Computed values

crystal & symmetry & system & measured & method & result \\
\hline
BeInVF$_6$ & No. 1 & - & - & r2SCAN+U+rVV10 & electric field gradient V$_{zz}$ at Be 0.149 ×10²¹ V/m²; asymmetry parameter of the electric field gradient at Be 0.96; absolute value of eQV_zz/h at the beryllium nucleus 0.191 MHz; highest NQR transition frequency for Be 0.109 MHz; electric field gradient V$_{zz}$ at In -8.53 ×10²¹ V/m²; asymmetry parameter of the electric field gradient at In 0.38 \\
KCmW2O8 & C2/c & - & - & r2SCAN shifted to the HSE06 gap & photon energy at which the direct absorption coefficient reaches 1 μm⁻¹ 4.97 eV; calculated absorption onset energy minus bandgap 0.08 eV; photon energy at which the direct absorption coefficient reaches 10 μm⁻¹ 5.21 eV; absorption coefficient at 589 nm from direct transitions 0.00 per μm; photovoltaic efficiency limit of a 0.5 μm film from direct optical transitions 0.0 % \\
Ba$_2$Au$_2$SnAs & No. 187 & - & - & r2SCAN meta-GGA & small-sphere absorption in water over the 400–700 nm range 20 μm²/μm³; small-sphere absorption in water over the 700–1350 nm range 5.2 μm²/μm³ \\
Sc$_2$PdSn & No. 11 & Sn-119 Moessbauer spectrometry & - & r2SCAN meta-GGA & tin isomer shift referenced to SnO$_2$ or CaSnO$_3$ 1.78 mm/s; quadrupole splitting (QS) at the Sn site -0.82 mm/s; electric field gradient V$_{zz}$ at Sn 9.89 ×10²¹ V/m²; asymmetry parameter of the electric field gradient at Sn 0.07 \\
LaPt2Au3 & P6/mmm & - & - & r2SCAN meta-GGA & volume 20.0 Å3/atom \\
calcium iridate & No. 148 & - & - & r2SCAN meta-GGA & E$_{coh}$ with spin-orbit coupling 5.22 eV/atom \\
Ca$_4$Ag & No. 122 & - & - & r2SCAN meta-GGA & electric field gradient V$_{zz}$ at Ca -1.72 ×10²¹ V/m²; asymmetry parameter of the electric field gradient at Ca 0.47; absolute value of eQV_zz/h at the calcium nucleus 1.70 MHz; highest NQR transition frequency for Ca 0.355 MHz; electric field gradient V$_{zz}$ at Ag -5.28 ×10²¹ V/m²; asymmetry parameter of the electric field gradient at Ag 0.00 \\
C7H4N2O2Se & P21 & - & - & r2SCAN+rVV10 & m$_e$* along b 7.5 m₀; electron effective mass along a direction 2° from [100] 22 m₀ \\
La$_2$WO$_6$ & No. 19 & - & La2WO6 (Pmn21): volume = 15.04 Å³/atom (298 K, diffraction) & r2SCAN meta-GGA & volume 14.9 Å3/atom \\
YMg$_5$Ni$_2$ & No. 71 & - & - & r2SCAN meta-GGA & free-carrier plasma energy without interband screening 5.06 eV; lowest bare plasma energy over all polarisations 4.75 eV; lowest-energy plasmon 11.94 eV; −ε′/ε″ (633 nm) 0.48; solar absorptivity of the opaque material 28 %; visible transmittance T$_{vis}$ at a film thickness of 10 nm 24 % \\
Sc4Rh7Sn6 & Im-3m & - & - & r2SCAN meta-GGA & N_3d(E$_F$) of Sc in states/(eV·Sc atom) 0.59; N_4d(E$_F$) of Rh in states/(eV·Rh atom) 0.40; N_5s(E$_F$) of Sn in states/(eV·Sn atom) 0.028; N_5p(E$_F$) of Sn in states/(eV·Sn atom) 0.25 \\
KCr$_5$S$_8$ & No. 12 & - & - & r2SCAN meta-GGA & elastic modulus c$_{44}$ 39.6 GPa; elastic modulus c$_{55}$ 35.4 GPa; elastic modulus c$_{66}$ 40.8 GPa; elastic modulus c$_{15}$ 4.8 GPa; elastic modulus c$_{25}$ 7.5 GPa; elastic modulus c$_{35}$ 15.4 GPa \\
CuPd$_2$F$_6$ & No. 136 & - & - & r2SCAN meta-GGA & effective hole mass parallel to the ab plane 2.5 m₀ \\
Sc$_3$Hf & No. 44 & - & - & r2SCAN meta-GGA & mean Bader basin volume V$_{Bader}$ of Sc 16.6 Å3; mean Bader basin volume V$_{Bader}$ of Hf 46.0 Å3 \\
Cs$_4$ThO$_4$ & No. 12 & - & - & r2SCAN+rVV10 & CBM effective mass 0.69 m₀ \\
Ce1 Ge2 K2 O6 & C2/m & - & - & r2SCAN+U & E$_{hull}$ 25 meV per atom; mass density 4.21 g cm⁻³ \\
Tl$_4$Ni$_7$(PO$_4$)$_6$ & No. 8 & - & - & r2SCAN+U & magnetic moment 0.00 Bohr magnetons per atom \\
FeCo3Al2 & P4/mmm & - & - & r2SCAN meta-GGA & avg. Bader charge (Fe) 0.30 e; avg. Bader charge (Co) -1.40 e; avg. Bader charge (Al) 1.95 e \\
HgNpS2 & P-3m1 & - & - & r2SCAN+rVV10 shifted to the HSE06 gap & calculated absorption onset energy minus bandgap 0.23 eV; photon energy at which the direct absorption coefficient reaches 10 μm⁻¹ 1.52 eV; absorption coefficient at 589 nm from direct transitions 11 per μm; photovoltaic efficiency limit of a 0.5 μm film from direct optical transitions 25.6 % \\
bismuth sulfide chloride & No. 62 & - & - & r2SCAN shifted to the HSE06 gap+SOC & refractive index at 589 nm for light polarized along a 3.28; n (E ∥ b, λ = 589 nm) 3.21; index of refraction for c-polarized light (589 nm) 3.06 \\
NaBaScSi2O7 & P21/m & - & - & r2SCAN meta-GGA & effective mass of electrons at an angle of 5° to the normal of the ab plane 0.53 m₀; m$_e$* along b 0.61 m₀; electron effective mass along a direction 5° from [100] 0.62 m₀ \\
Gd$_2$ZnTiO$_6$ & No. 14 & - & - & r2SCAN meta-GGA & CBM effective mass 2.90 m₀ \\
Sr$_2$PtCu & No. 38 & - & - & r2SCAN meta-GGA & 450 nm reflectance 42 %; 550 nm reflectance 46 %; 633 nm reflectance 48 %; 650 nm reflectance 47 % \\
Sc$_3$CoGa$_3$Sn$_2$ & No. 189 & - & - & r2SCAN meta-GGA & free-carrier plasma energy without interband screening 3.03 eV; lowest bare plasma energy over all polarisations 2.79 eV; lowest-energy plasmon 14.74 eV; solar absorptivity of the opaque material 48 %; visible transmittance T$_{vis}$ at a film thickness of 10 nm 19 %; width of the hyperbolic region 0.00 eV \\